First-principles data

We ran r²SCAN on Mg(N₃)₂ (magnesium azide) [P4̄n2, #118] and found that its mean atomic volume is 18.1 A^3/atom. We ran r2SCAN+rVV10 on KLi₂Bi [Pmmn, #59] and found that its mean atomic volume is 28.5 A^3/atom. When Nb₉Cu [R3̄m, #166] is calculated with PBEsol, the mean atomic volume is 17.0 A^3/atom. We ran r²SCAN on MnSnF₆ [Fm3̄m, #225] and found that its mean atomic volume is 16.7 A^3/atom. Experiment gives MnSnF6 (R-3) a volume of 14.93 Å³/atom (diffraction). When Chevrel-phase SnMo₆S₈ is calculated with PBEsol, the mean atomic volume is 17.9 A^3/atom. As measured, SnMo6S8 (R-3) has a volume of 18.54 Å³/atom (diffraction). When Nb₂CO [R3̄m, #166] is calculated with PBE, the mean atomic volume is 11.6 A^3/atom. We ran r2SCAN+rVV10 on CsBiTe₂ [P6₃/mmc, #194] and found that its mean atomic volume is 40.3 A^3/atom. We ran r²SCAN on LiMg₂HgF₆ [R3̄, #148] and found that its mean atomic volume is 13.8 A^3/atom. When Hg₂P₂Se₆ [P3̄1c, #163] is calculated with r2SCAN+rVV10, the mean atomic volume is 25.2 A^3/atom. In experiments on Hg2P2Se6 (C2/c), the volume is 25.06 Å³/atom (diffraction). When TlCaBr3 [R3c] is calculated with r2SCAN+rVV10, the mean atomic volume is 34.0 A^3/atom. We ran r2SCAN+rVV10 on monoclinic gadolinium oxide and found that its mean atomic volume is 14.3 A^3/atom. When Gd2O3 (Ia-3) is measured, the volume is 15.80 Å³/atom (293 K, diffraction). When K₂RuBr₆ [P2₁/c, #14] is calculated with r²SCAN, the mean atomic volume is 31.1 A^3/atom. When LiMnCl₃ [R3c, #161] is calculated with r²SCAN, the mean atomic volume is 20.2 A^3/atom. We ran r²SCAN on Mg₂Zr₇Pt [P4/mmm, #123] and found that its mean atomic volume is 22.0 A^3/atom. We ran r2SCAN+rVV10 on CrSbSe₃ (chromium antimony triselenide) [Pnma, #62] and found that its mean atomic volume is 23.5 A^3/atom. When Li3TeF [Pm-3m] is calculated with r2SCAN+rVV10, the mean atomic volume is 14.6 A^3/atom.